In experiments on Co2P (Pnma), the volume is 10.92 Å³/atom (diffraction). r²SCAN gives orthorhombic Co$_2$P (non-spin-polarized) a V/N of 10.3 Å3/atom.
In the lab, La3Se4 (I-43d) shows a volume of 26.56 Å³/atom (diffraction). r2SCAN+rVV10 predicts that Th3P4-type La$_3$Se$_4$ has a V/N of 26.5 Å3/atom.